Relaxed structures from a DFT study of Sn on Sb's site in Sb2Se3 (Pnma)

They can include metastable forms and reference structures, such as a clean host or a free molecule. Learned potentials proposed many of the starting structures, and made any amorphous part.

A periodic cell (Sb23Se36Sn, charge -1), relaxed in r2SCAN+rVV10:
60
Lattice="0 0 -11.609 0 -11.9659 0 -12.0115 0 0" pbc="T T T"
Sb -4.258 -8.957 -11.164
Sb -4.278 -4.976 -11.174
Sb -4.255 -0.996 -11.167
Se -10.455 -8.945 -11.029
Se -10.457 -5.03 -10.998
Se -10.448 -1.108 -11.043
Se -6.648 -8.977 -10.105
Se -6.649 -4.986 -10.096
Se -6.647 -1 -10.114
Sn -11.804 -11.001 -9.653
Sb -11.633 -7.021 -9.679
Sb -11.631 -3.012 -9.694
Se -3.473 -10.967 -9.353
Se -3.473 -6.974 -9.356
Se -3.472 -2.985 -9.357
Se -9.484 -10.98 -8.053
Se -9.5 -3.002 -8.055
Se -9.499 -6.993 -8.046
Sb -5.648 -10.94 -7.775
Sb -5.64 -6.947 -7.784
Sb -5.637 -2.965 -7.78
Se -0.651 -8.957 -7.254
Se -0.647 -4.972 -7.265
Se -0.657 -1 -7.252
Se -4.464 -8.939 -6.43
Se -4.462 -4.95 -6.426
Se -4.464 -0.961 -6.424
Sb -10.247 -9.031 -6.285
Sb -10.249 -0.979 -6.288
Sb -10.283 -5.006 -6.23
Sb -1.733 -6.964 -5.378
Sb -1.729 -2.953 -5.364
Sb -1.725 -10.946 -5.348
Se -7.508 -11.008 -5.162
Se -7.534 -7.024 -5.173
Se -7.53 -3.026 -5.173
Se -11.35 -10.968 -4.311
Se -11.375 -6.969 -4.295
Se -11.372 -2.997 -4.283
Sb -6.348 -9.002 -3.805
Sb -6.383 -5.02 -3.801
Sb -6.344 -1.037 -3.809
Se -2.503 -8.949 -3.556
Se -2.541 -4.972 -3.557
Se -2.504 -0.983 -3.549
Se -8.529 -8.984 -2.252
Se -8.557 -4.998 -2.252
Se -8.525 -1.006 -2.252
Sb -0.341 -8.936 -1.964
Sb -0.378 -4.962 -2.045
Sb -0.329 -0.976 -1.969
Se -5.373 -10.969 -1.485
Se -5.382 -6.982 -1.482
Se -5.378 -2.999 -1.49
Se -1.567 -10.925 -0.675
Se -1.545 -6.946 -0.619
Se -1.537 -2.949 -0.627
Sb -7.757 -10.988 -0.428
Sb -7.786 -7.017 -0.43
Sb -7.78 -2.993 -0.431

A periodic cell (Sb23Se36Sn, charge +1), relaxed in r2SCAN+rVV10:
60
Lattice="0 0 -11.609 0 -11.9659 0 -12.0115 0 0" pbc="T T T"
Sb -4.277 -8.936 -11.16
Sb -4.28 -4.951 -11.163
Sb -4.279 -0.962 -11.168
Se -10.405 -8.867 -11.005
Se -10.48 -4.981 -11.001
Se -10.498 -1.095 -10.964
Se -6.656 -8.944 -10.114
Se -6.654 -4.957 -10.106
Se -6.658 -0.984 -10.123
Sn -11.496 -10.882 -9.695
Sb -11.696 -6.967 -9.675
Sb -11.706 -3.015 -9.62
Se -3.492 -10.945 -9.36
Se -3.454 -6.954 -9.364
Se -3.451 -2.957 -9.364
Se -9.4 -11.049 -8.068
Se -9.534 -6.962 -8.066
Se -9.555 -3.055 -8.038
Sb -5.648 -10.91 -7.769
Sb -5.624 -6.928 -7.791
Sb -5.62 -2.933 -7.787
Se -0.607 -9.23 -7.649
Se -0.646 -0.982 -7.323
Se -0.704 -5.021 -7.191
Sb -10.288 -9.077 -6.39
Se -4.476 -8.92 -6.412
Se -4.467 -4.925 -6.418
Se -4.477 -0.929 -6.399
Sb -10.28 -5.068 -6.212
Sb -10.276 -1.06 -6.246
Sb -1.703 -2.997 -5.414
Sb -1.779 -6.969 -5.258
Se -7.578 -10.97 -5.189
Sb -1.781 -10.997 -5.237
Se -7.571 -6.996 -5.208
Se -7.568 -3.001 -5.211
Se -11.369 -10.972 -4.309
Se -11.376 -7.091 -4.333
Se -11.371 -2.98 -4.288
Sb -6.4 -8.977 -3.836
Sb -6.414 -4.998 -3.831
Sb -6.414 -1.01 -3.838
Se -2.489 -5.012 -3.563
Se -2.504 -0.945 -3.467
Se -2.537 -9.023 -3.434
Se -8.562 -8.954 -2.256
Se -8.577 -4.97 -2.261
Se -8.582 -0.985 -2.244
Sb -0.271 -4.998 -1.96
Sb -0.276 -1.02 -1.956
Sb -0.315 -8.97 -1.943
Se -5.38 -10.948 -1.51
Se -5.359 -6.948 -1.519
Se -5.38 -2.971 -1.513
Se -1.541 -3.023 -0.69
Se -1.52 -6.952 -0.628
Sb -7.748 -10.957 -0.456
Sb -7.741 -6.963 -0.465
Se -1.407 -10.981 -0.393
Sb -7.757 -2.978 -0.446

A periodic cell (Sb23Se36Sn, atomic moments summing to 0.7 μB), relaxed in r2SCAN+rVV10:
60
Lattice="0 0 -11.609 0 -11.9659 0 -12.0115 0 0" pbc="T T T"
Sb -4.269 -8.926 -11.167
Sb -4.279 -4.944 -11.166
Sb -4.267 -0.958 -11.169
Se -10.459 -8.957 -10.995
Se -10.458 -5.048 -10.998
Se -10.465 -1.113 -11.013
Se -6.651 -8.945 -10.107
Se -6.648 -4.963 -10.095
Se -6.65 -0.975 -10.113
Sn -11.697 -10.995 -9.651
Sb -11.656 -7.021 -9.662
Sb -11.655 -3.038 -9.691
Se -3.478 -10.939 -9.363
Se -3.465 -6.953 -9.361
Se -3.462 -2.956 -9.362
Se -9.467 -10.999 -8.054
Se -9.508 -6.999 -8.051
Se -9.522 -3.032 -8.059
Sb -5.641 -10.911 -7.775
Sb -5.626 -6.922 -7.785
Sb -5.628 -2.934 -7.784
Se -0.658 -9.014 -7.323
Se -0.656 -1 -7.294
Se -0.666 -4.999 -7.239
Se -4.473 -8.913 -6.41
Se -4.461 -4.918 -6.422
Se -4.47 -0.926 -6.412
Sb -10.267 -9.046 -6.29
Sb -10.26 -1.016 -6.289
Sb -10.272 -5.037 -6.233
Sb -1.719 -7.001 -5.358
Sb -1.708 -2.994 -5.353
Sb -1.733 -10.989 -5.33
Se -7.543 -10.984 -5.18
Se -7.554 -6.996 -5.189
Se -7.547 -3.003 -5.194
Se -11.348 -10.989 -4.313
Se -11.356 -7.019 -4.295
Se -11.352 -3.011 -4.282
Sb -6.388 -8.981 -3.819
Sb -6.398 -4.995 -3.818
Sb -6.378 -1.012 -3.826
Se -2.516 -4.998 -3.566
Se -2.51 -8.992 -3.531
Se -2.498 -0.994 -3.515
Se -8.564 -4.971 -2.254
Se -8.557 -8.959 -2.247
Se -8.547 -0.986 -2.247
Sb -0.338 -8.981 -1.961
Sb -0.34 -5.001 -2.023
Sb -0.299 -1.024 -1.963
Se -5.381 -10.945 -1.5
Se -5.377 -6.95 -1.502
Se -5.377 -2.971 -1.502
Se -1.54 -10.989 -0.6
Se -1.539 -6.974 -0.631
Se -1.531 -3 -0.644
Sb -7.751 -10.957 -0.435
Sb -7.767 -6.974 -0.445
Sb -7.766 -2.969 -0.439

A periodic cell (Sb23Se36Sn, charge -1), relaxed in r2SCAN+rVV10:
60
Lattice="0 0 -11.609 0 -11.9659 0 -12.0115 0 0" pbc="T T T"
Sb -4.314 -8.998 -11.237
Sb -4.315 -0.948 -11.231
Sb -4.232 -4.973 -11.125
Se -10.485 -5.026 -10.964
Se -10.479 -9 -10.947
Se -10.472 -1.053 -10.946
Se -6.621 -8.933 -10.057
Se -6.604 -4.984 -10.078
Se -6.622 -1.032 -10.055
Sb -11.673 -11.005 -9.618
Sb -11.701 -7.006 -9.62
Sb -11.697 -3.03 -9.627
Se -3.458 -10.962 -9.406
Se -3.401 -6.981 -9.39
Se -3.409 -2.985 -9.383
Se -9.503 -10.979 -8.05
Se -9.52 -6.987 -8.058
Se -9.52 -3.01 -8.057
Sb -5.589 -10.946 -7.805
Sb -5.562 -6.965 -7.822
Sb -5.569 -2.962 -7.815
Se -0.645 -8.97 -7.284
Se -0.647 -4.979 -7.264
Se -0.643 -0.987 -7.285
Se -4.437 -8.958 -6.419
Se -4.416 -4.953 -6.405
Se -4.432 -0.953 -6.423
Sb -10.262 -8.984 -6.244
Sb -10.255 -5 -6.242
Sb -10.262 -1.015 -6.246
Sb -1.749 -10.947 -5.35
Sb -1.746 -6.955 -5.363
Sb -1.743 -2.977 -5.367
Se -7.575 -11.005 -5.17
Se -7.523 -7.01 -5.238
Se -7.525 -3.036 -5.234
Se -11.357 -10.968 -4.318
Se -11.361 -6.986 -4.317
Se -11.362 -2.984 -4.318
Sb -6.375 -5.016 -3.893
Sb -6.454 -9.007 -3.762
Sb -6.447 -1.022 -3.764
Se -2.485 -4.966 -3.55
Se -2.493 -8.955 -3.542
Se -2.493 -0.981 -3.546
Se -8.625 -8.917 -2.26
Se -8.544 -4.992 -2.272
Se -8.611 -1.07 -2.263
Sb -0.313 -8.933 -1.994
Sb -0.312 -4.945 -1.988
Sb -0.317 -0.96 -1.998
Se -5.435 -10.97 -1.474
Se -5.388 -6.986 -1.519
Se -5.382 -2.991 -1.515
Se -1.495 -10.922 -0.629
Se -1.512 -6.931 -0.648
Se -1.512 -2.946 -0.644
Sb -7.77 -6.997 -0.477
Sb -7.767 -2.999 -0.48
Sn -7.916 -10.978 -0.304

A periodic cell (Sb23Se36Sn, charge +1), relaxed in r2SCAN+rVV10:
60
Lattice="0 0 -11.609 0 -11.9659 0 -12.0115 0 0" pbc="T T T"
Sb -4.21 -8.923 -11.192
Sb -4.313 -4.941 -11.181
Sb -4.202 -0.955 -11.201
Se -10.452 -9.056 -10.961
Se -10.506 -5.057 -10.974
Se -10.477 -1.076 -10.949
Se -6.725 -9.09 -10.293
Se -6.703 -0.82 -10.289
Se -6.695 -4.957 -10.105
Sb -11.664 -11.032 -9.613
Sb -11.667 -7.061 -9.627
Sb -11.695 -3.051 -9.615
Se -3.464 -10.936 -9.362
Se -3.552 -6.981 -9.35
Se -3.559 -2.928 -9.345
Se -9.502 -11.012 -8.028
Se -9.517 -7.022 -8.039
Se -9.529 -3.038 -8.042
Sb -5.642 -10.922 -7.771
Sb -5.711 -6.942 -7.755
Sb -5.718 -2.936 -7.754
Se -0.652 -9.001 -7.267
Se -0.657 -5.021 -7.278
Se -0.659 -1.025 -7.274
Se -4.543 -4.93 -6.463
Se -4.481 -8.911 -6.412
Se -4.485 -0.947 -6.411
Sb -10.28 -9.026 -6.236
Sb -10.288 -5.036 -6.238
Sb -10.285 -1.051 -6.24
Sb -1.734 -10.98 -5.336
Sb -1.742 -6.995 -5.345
Sb -1.743 -3.003 -5.349
Se -7.513 -10.965 -5.195
Se -7.583 -6.992 -5.136
Se -7.596 -2.953 -5.126
Se -11.371 -10.999 -4.287
Se -11.383 -7.002 -4.285
Se -11.383 -3.032 -4.294
Sb -6.318 -8.975 -3.862
Sb -6.321 -0.979 -3.857
Sb -6.421 -4.975 -3.764
Se -2.489 -8.98 -3.537
Se -2.557 -5 -3.546
Se -2.482 -1.022 -3.538
Se -8.488 -9.059 -2.185
Se -8.595 -4.955 -2.241
Se -8.495 -0.848 -2.149
Sb -0.329 -8.962 -1.963
Sb -0.403 -4.985 -1.976
Sb -0.327 -1.004 -1.952
Se -4.986 -10.935 -1.719
Se -5.385 -6.935 -1.486
Se -5.381 -2.977 -1.489
Sn -7.297 -10.931 -0.659
Se -1.484 -10.962 -0.587
Se -1.561 -6.989 -0.604
Se -1.565 -2.967 -0.602
Sb -7.782 -6.952 -0.434
Sb -7.768 -2.963 -0.417

A periodic cell (Sb23Se36Sn, atomic moments summing to 0.7 μB), relaxed in r2SCAN+rVV10:
60
Lattice="0 0 -11.609 0 -11.9659 0 -12.0115 0 0" pbc="T T T"
Sb -4.267 -8.937 -11.203
Sb -4.269 -4.936 -11.156
Sb -4.265 -0.932 -11.216
Se -10.453 -9.057 -10.957
Se -10.493 -5.061 -10.968
Se -10.474 -1.079 -10.957
Se -6.658 -8.959 -10.127
Se -6.643 -4.957 -10.089
Se -6.65 -0.941 -10.142
Sb -11.663 -11.034 -9.621
Sb -11.668 -7.052 -9.621
Sb -11.684 -3.056 -9.616
Se -3.471 -10.934 -9.382
Se -3.463 -6.963 -9.373
Se -3.484 -2.939 -9.368
Se -9.501 -11.015 -8.035
Se -9.507 -7.025 -8.041
Se -9.515 -3.037 -8.044
Sb -5.618 -10.918 -7.785
Sb -5.624 -6.937 -7.795
Sb -5.639 -2.941 -7.786
Se -0.648 -8.999 -7.273
Se -0.65 -5.014 -7.275
Se -0.652 -1.021 -7.276
Se -4.459 -8.92 -6.415
Se -4.474 -4.923 -6.43
Se -4.46 -0.937 -6.419
Sb -10.27 -9.029 -6.237
Sb -10.272 -5.039 -6.241
Sb -10.274 -1.054 -6.239
Sb -1.74 -6.996 -5.353
Sb -1.744 -2.999 -5.352
Sb -1.743 -10.979 -5.342
Se -7.546 -10.975 -5.173
Se -7.552 -6.987 -5.192
Se -7.56 -2.98 -5.177
Se -11.365 -11 -4.299
Se -11.369 -7.01 -4.301
Se -11.371 -3.025 -4.305
Sb -6.384 -8.983 -3.806
Sb -6.398 -4.982 -3.836
Sb -6.372 -0.98 -3.803
Se -2.501 -8.984 -3.538
Se -2.526 -4.999 -3.55
Se -2.503 -1.01 -3.539
Se -8.566 -8.946 -2.253
Se -8.563 -4.962 -2.26
Se -8.556 -0.972 -2.237
Sb -0.327 -8.968 -1.985
Sb -0.36 -4.981 -1.987
Sb -0.332 -0.994 -1.977
Se -5.254 -10.937 -1.593
Se -5.384 -6.945 -1.503
Se -5.38 -2.969 -1.501
Se -1.501 -10.953 -0.611
Se -1.53 -6.974 -0.625
Se -1.537 -2.971 -0.623
Sn -7.648 -10.931 -0.474
Sb -7.771 -6.963 -0.46
Sb -7.764 -2.958 -0.451

A periodic cell (Sb47Se72Sn, atomic moments summing to 0.7 μB), relaxed in r2SCAN+rVV10:
120
Lattice="0 11.9659 11.609 0 11.9659 -11.609 -12.0115 0 11.609" pbc="T T T"
Se -0.631 10.978 -7.308
Se -0.638 14.967 -7.3
Sb -1.737 8.984 -5.376
Sb -1.741 12.974 -5.367
Sb -6.368 10.979 -3.826
Se -2.524 6.989 -3.57
Se -2.518 10.975 -3.564
Se -2.524 14.956 -3.55
Se -8.532 10.987 -2.252
Sb -0.348 3.007 -1.997
Sb -0.362 6.986 -1.993
Sb -0.357 10.968 -1.987
Sb -0.353 14.954 -1.986
Sb -0.36 18.947 -1.98
Se -5.365 8.993 -1.495
Se -5.365 12.982 -1.497
Se -5.371 16.979 -1.5
Se -1.538 4.99 -0.634
Se -1.538 8.974 -0.631
Se -1.534 12.958 -0.626
Se -1.528 16.943 -0.62
Se -1.534 20.949 -0.626
Sb -7.746 8.99 -0.444
Sb -7.747 12.977 -0.444
Sb -4.266 7.004 0.445
Sb -4.261 10.991 0.439
Sb -4.264 14.987 0.433
Sb -4.262 18.983 0.435
Se -10.469 10.983 0.622
Se -6.65 6.993 1.493
Se -6.643 10.988 1.493
Se -6.643 14.977 1.492
Sb -11.648 12.979 1.973
Se -3.485 4.996 2.236
Se -3.479 8.994 2.25
Se -3.479 12.988 2.241
Se -3.476 16.978 2.238
Se -3.492 20.985 2.223
Se -9.479 8.99 3.543
Se -9.479 12.979 3.547
Se -9.49 16.959 3.554
Sb -5.64 5.011 3.812
Sb -5.648 9.003 3.818
Sb -5.641 12.994 3.818
Sb -5.644 16.988 3.804
Sb -5.642 20.978 3.8
Se -0.647 6.981 4.318
Se -0.64 10.973 4.312
Se -0.629 14.963 4.304
Se -0.624 18.953 4.297
Se -4.459 3.014 5.172
Se -4.473 6.998 5.175
Se -4.466 10.99 5.177
Se -4.466 14.989 5.17
Se -4.473 18.984 5.161
Se -4.459 22.96 5.167
Sb -10.254 6.993 5.351
Sb -10.26 10.981 5.353
Sb -10.269 14.963 5.36
Sb -10.271 18.954 5.357
Sb -1.745 8.985 6.25
Sb -1.746 12.974 6.241
Sb -1.738 16.962 6.235
Sb -1.749 4.992 6.252
Se -7.54 1.015 6.425
Se -7.544 4.996 6.423
Se -7.549 8.997 6.429
Se -7.54 12.986 6.428
Se -7.547 16.975 6.418
Se -7.545 20.965 6.417
Se -11.366 5.003 7.281
Se -11.369 8.986 7.286
Se -11.372 12.967 7.296
Se -11.378 16.958 7.301
Sb -6.366 3.002 7.789
Sb -6.375 6.993 7.779
Sb -6.366 10.995 7.8
Sb -6.364 14.968 7.793
Sb -6.371 18.961 7.772
Se -2.517 14.973 8.045
Se -2.529 6.986 8.06
Se -2.521 10.979 8.053
Se -8.535 18.967 9.349
Se -8.534 3.006 9.357
Se -8.535 7.002 9.354
Se -8.544 11.001 9.362
Se -8.543 14.975 9.356
Sb -0.349 10.973 9.619
Se -5.242 12.994 10.021
Se -5.375 8.996 10.099
Se -5.37 16.98 10.101
Se -1.51 12.975 10.981
Sb -7.761 9.01 11.147
Sn -7.634 12.993 11.12
Sb -7.76 16.969 11.141
Sb -7.751 5.003 11.165
Sb -4.266 11.026 11.989
Sb -4.265 14.974 12.004
Se -10.469 3.014 12.23
Se -10.477 6.994 12.226
Se -10.468 10.976 12.233
Se -10.457 14.954 12.229
Se -10.473 18.955 12.228
Se -6.644 7.012 13.093
Se -6.659 11.028 13.055
Se -6.662 14.951 13.064
Sb -11.654 5.001 13.588
Sb -11.653 8.984 13.59
Sb -11.646 12.967 13.586
Sb -11.643 16.95 13.585
Sb -11.651 20.951 13.589
Se -3.477 12.99 13.826
Se -9.485 8.981 15.16
Se -9.486 12.961 15.166
Se -9.481 16.954 15.158
Sb -5.628 12.993 15.418
Sb -10.269 10.968 16.972
Sb -10.26 14.959 16.97
Se -11.376 8.976 18.913
Se -11.375 12.972 18.903

A periodic cell (Sb47Se72Sn, charge -1), relaxed in r2SCAN+rVV10:
120
Lattice="0 11.9659 11.609 0 11.9659 -11.609 -12.0115 0 11.609" pbc="T T T"
Se -0.664 10.969 -7.284
Se -0.664 14.955 -7.284
Sb -1.77 8.973 -5.357
Sb -1.771 12.965 -5.348
Sb -6.39 10.963 -3.818
Se -2.544 6.978 -3.541
Se -2.549 10.969 -3.539
Se -2.549 14.958 -3.539
Se -8.55 10.966 -2.239
Sb -0.372 2.99 -1.983
Sb -0.37 6.972 -1.975
Sb -0.374 10.964 -1.976
Sb -0.373 14.959 -1.977
Sb -0.37 18.95 -1.974
Se -5.384 8.981 -1.495
Se -5.389 12.963 -1.492
Se -5.385 16.945 -1.494
Se -1.555 4.982 -0.621
Se -1.554 8.968 -0.621
Se -1.55 12.962 -0.613
Se -1.554 16.955 -0.622
Se -1.556 20.942 -0.621
Sb -7.753 8.963 -0.429
Sb -7.765 12.958 -0.432
Sb -4.274 6.978 0.478
Sb -4.284 10.967 0.454
Sb -4.285 14.969 0.452
Sb -4.275 18.958 0.477
Se -10.493 10.969 0.643
Se -6.656 6.988 1.515
Se -6.663 10.972 1.503
Se -6.664 14.954 1.501
Sb -11.676 12.964 1.995
Se -3.467 5.002 2.246
Se -3.468 20.928 2.246
Se -3.479 8.985 2.263
Se -3.498 12.966 2.259
Se -3.479 16.945 2.262
Se -9.509 8.975 3.562
Se -9.505 12.962 3.566
Se -9.507 16.948 3.562
Sb -5.637 4.981 3.777
Sb -5.657 8.979 3.84
Sb -5.653 12.968 3.844
Sb -5.655 16.957 3.84
Sb -5.64 20.953 3.776
Se -0.665 6.969 4.329
Se -0.663 10.967 4.316
Se -0.663 14.958 4.316
Se -0.664 18.956 4.329
Se -4.481 2.989 5.171
Se -4.474 6.993 5.191
Se -4.479 10.978 5.196
Se -4.477 14.951 5.196
Se -4.474 18.936 5.191
Se -4.483 22.94 5.169
Sb -10.288 6.982 5.375
Sb -10.291 10.968 5.379
Sb -10.29 14.953 5.379
Sb -10.288 18.94 5.374
Sb -1.768 4.988 6.251
Sb -1.768 8.972 6.259
Sb -1.768 12.964 6.257
Sb -1.768 16.956 6.257
Se -7.564 0.997 6.43
Se -7.567 4.974 6.428
Se -7.543 8.951 6.402
Se -7.543 16.969 6.403
Se -7.569 20.946 6.428
Se -7.591 12.962 6.46
Se -11.391 4.984 7.309
Se -11.4 8.979 7.312
Se -11.395 12.963 7.313
Se -11.399 16.947 7.314
Sb -6.386 2.986 7.792
Sb -6.383 6.967 7.77
Sb -6.384 18.947 7.771
Sb -6.446 10.962 7.854
Sb -6.444 14.953 7.856
Se -2.543 6.981 8.069
Se -2.546 10.969 8.065
Se -2.545 14.959 8.064
Se -8.617 10.906 9.347
Se -8.616 15.015 9.348
Se -8.548 2.988 9.37
Se -8.553 6.962 9.358
Se -8.552 18.959 9.359
Sb -0.373 10.967 9.627
Se -5.406 8.973 10.115
Se -5.405 16.952 10.115
Se -5.432 12.964 10.155
Se -1.538 12.963 10.996
Sb -7.805 8.984 11.132
Sb -7.803 16.932 11.135
Sb -7.756 4.986 11.179
Sn -7.927 12.958 11.302
Sb -4.336 11.017 12.002
Sb -4.335 14.918 12.002
Se -10.492 2.991 12.252
Se -10.5 6.974 12.252
Se -10.505 10.954 12.266
Se -10.505 14.972 12.265
Se -10.5 18.952 12.253
Se -6.656 6.971 13.123
Se -6.659 10.931 13.159
Se -6.659 14.996 13.157
Sb -11.68 4.982 13.607
Sb -11.697 8.965 13.607
Sb -11.681 12.964 13.612
Sb -11.696 16.963 13.607
Sb -11.682 20.946 13.608
Se -3.49 12.965 13.837
Se -9.515 8.966 15.168
Se -9.503 12.962 15.168
Se -9.515 16.958 15.168
Sb -5.658 12.968 15.394
Sb -10.29 10.962 16.975
Sb -10.289 14.959 16.975
Se -11.391 8.975 18.918
Se -11.392 12.963 18.917

A periodic cell (Sb47Se72Sn, charge +1), relaxed in r2SCAN+rVV10:
120
Lattice="0 11.9659 11.609 0 11.9659 -11.609 -12.0115 0 11.609" pbc="T T T"
Se -0.615 10.979 -7.321
Se -0.617 14.965 -7.318
Sb -1.71 8.986 -5.369
Sb -1.705 12.975 -5.362
Sb -6.337 10.995 -3.813
Se -2.524 6.993 -3.574
Se -2.503 10.98 -3.561
Se -2.502 14.962 -3.557
Se -8.512 10.995 -2.256
Sb -0.31 3.013 -2.007
Sb -0.36 6.995 -2.001
Sb -0.337 10.979 -1.988
Sb -0.334 14.959 -1.986
Sb -0.357 18.942 -1.998
Se -5.354 8.992 -1.492
Se -5.344 12.991 -1.483
Se -5.356 16.99 -1.495
Se -1.519 4.987 -0.636
Se -1.527 8.99 -0.63
Se -1.516 12.97 -0.627
Se -1.523 16.949 -0.628
Se -1.516 20.953 -0.633
Sb -7.737 12.988 -0.45
Sb -7.742 8.999 -0.444
Sb -4.263 6.998 0.414
Sb -4.241 10.995 0.437
Sb -4.241 14.998 0.435
Sb -4.264 19.002 0.411
Se -10.443 10.971 0.617
Se -6.647 6.97 1.475
Se -6.626 10.99 1.497
Se -6.625 14.992 1.496
Sb -11.622 12.977 1.967
Se -3.53 4.959 2.228
Se -3.479 8.977 2.246
Se -3.453 12.993 2.243
Se -3.475 17.011 2.241
Se -3.526 21.03 2.222
Se -9.452 8.982 3.534
Se -9.448 12.974 3.537
Se -9.456 16.965 3.534
Sb -5.662 8.993 3.769
Sb -5.641 12.995 3.781
Sb -5.658 17 3.76
Sb -5.668 4.996 3.864
Sb -5.665 20.995 3.854
Se -0.621 6.983 4.294
Se -0.621 10.977 4.301
Se -0.618 14.965 4.301
Se -0.614 18.958 4.288
Se -4.482 6.969 5.143
Se -4.469 15.013 5.148
Se -4.48 19.021 5.135
Se -4.427 3.006 5.184
Se -4.467 10.972 5.152
Se -4.427 22.976 5.182
Sb -10.246 6.992 5.34
Sb -10.246 10.978 5.337
Sb -10.248 14.968 5.337
Sb -10.251 18.952 5.341
Sb -1.712 4.992 6.244
Sb -1.713 8.985 6.23
Sb -1.711 12.973 6.232
Sb -1.709 16.958 6.226
Se -7.507 1.022 6.426
Se -7.521 4.996 6.426
Se -7.492 12.991 6.385
Se -7.521 20.979 6.421
Se -7.561 9.013 6.458
Se -7.561 16.967 6.451
Se -11.347 5.009 7.286
Se -11.342 8.983 7.292
Se -11.337 12.972 7.293
Se -11.343 16.96 7.296
Sb -6.277 10.994 7.703
Sb -6.277 14.981 7.7
Sb -6.336 3.01 7.8
Sb -6.357 7.006 7.798
Sb -6.355 18.965 7.79
Se -2.523 6.986 8.042
Se -2.484 10.967 8.038
Se -2.484 14.981 8.034
Se -8.531 7.003 9.341
Se -8.525 18.977 9.339
Se -8.513 3.017 9.353
Se -8.448 11.112 9.401
Se -8.449 14.875 9.395
Sb -0.309 10.959 9.604
Se -4.953 12.993 9.844
Se -5.348 9 10.081
Se -5.346 16.985 10.085
Sn -7.261 12.997 10.908
Se -1.453 12.971 10.976
Sb -7.734 9.007 11.144
Sb -7.734 16.979 11.139
Sb -7.745 5.016 11.161
Sb -4.18 11.012 11.975
Sb -4.183 14.992 11.98
Se -10.444 3.013 12.224
Se -10.46 7.001 12.216
Se -10.439 10.981 12.221
Se -10.435 14.957 12.219
Se -10.454 18.946 12.217
Se -6.684 11.15 12.878
Se -6.683 14.839 12.883
Se -6.647 7.047 13.083
Sb -11.631 5.005 13.581
Sb -11.633 8.998 13.575
Sb -11.619 12.973 13.577
Sb -11.621 16.949 13.575
Sb -11.628 20.946 13.585
Se -3.457 12.995 13.816
Se -9.463 8.984 15.147
Se -9.455 16.956 15.149
Se -9.455 12.97 15.159
Sb -5.599 12.993 15.457
Sb -10.247 10.973 16.958
Sb -10.244 14.965 16.959
Se -11.349 8.971 18.897
Se -11.347 12.972 18.903

A periodic cell (Sb23Se36Sn, charge +1), relaxed in HSE06:
60
Lattice="0 0 -11.609 0 -11.9659 0 -12.0115 0 0" pbc="T T T"
Sb -4.224 -8.92 -11.209
Sb -4.328 -4.935 -11.2
Sb -4.217 -0.946 -11.215
Se -10.505 -5.053 -10.957
Se -10.464 -9.045 -10.947
Se -10.49 -1.077 -10.938
Se -6.704 -9.101 -10.313
Se -6.688 -0.81 -10.312
Se -6.677 -4.96 -10.121
Sb -11.629 -11.03 -9.605
Sb -11.632 -7.053 -9.608
Sb -11.656 -3.056 -9.599
Se -3.499 -10.933 -9.393
Se -3.584 -6.983 -9.383
Se -3.597 -2.918 -9.377
Se -9.521 -11.013 -7.998
Se -9.526 -7.024 -8.008
Se -9.539 -3.038 -8.012
Sb -5.609 -10.92 -7.767
Sb -5.683 -6.941 -7.768
Sb -5.693 -2.938 -7.762
Se -0.641 -8.999 -7.256
Se -0.643 -5.018 -7.268
Se -0.645 -1.025 -7.262
Se -4.55 -4.933 -6.478
Se -4.489 -8.909 -6.422
Se -4.495 -0.956 -6.42
Sb -10.297 -9.028 -6.228
Sb -10.303 -5.038 -6.232
Sb -10.3 -1.054 -6.231
Sb -1.722 -6.994 -5.351
Sb -1.725 -2.997 -5.353
Sb -1.716 -10.978 -5.345
Se -7.515 -10.967 -5.173
Se -7.579 -6.995 -5.115
Se -7.601 -2.959 -5.106
Se -11.381 -10.999 -4.299
Se -11.391 -7.001 -4.299
Se -11.392 -3.032 -4.308
Sb -6.353 -8.98 -3.844
Sb -6.45 -4.978 -3.756
Sb -6.364 -0.985 -3.841
Se -2.482 -8.984 -3.566
Se -2.539 -4.998 -3.574
Se -2.474 -1.015 -3.566
Se -8.571 -4.961 -2.209
Se -8.46 -9.071 -2.146
Se -8.468 -0.842 -2.115
Sb -0.369 -8.962 -1.982
Sb -0.434 -4.982 -1.988
Sb -0.365 -1.002 -1.971
Se -4.958 -10.937 -1.725
Se -5.408 -6.934 -1.471
Se -5.407 -2.975 -1.469
Sn -7.245 -10.935 -0.662
Se -1.481 -10.963 -0.609
Se -1.55 -6.988 -0.618
Se -1.554 -2.969 -0.617
Sb -7.771 -6.952 -0.418
Sb -7.763 -2.971 -0.404
